Simulation summary

We ran HSEsol on a 2D sheet of ZrS$_{2}$ (bilayer, parallel stacking, S over S) and found that its theoretical energy band gap is 1.73 eV.
We ran MACE-MPA-0 (machine-learned potential) on MnP-type PtGe (Pnma) and found that its mean atomic volume is 16.8 Å³ per atom. When it is measured, the volume is 16.08 Å³/atom (diffraction).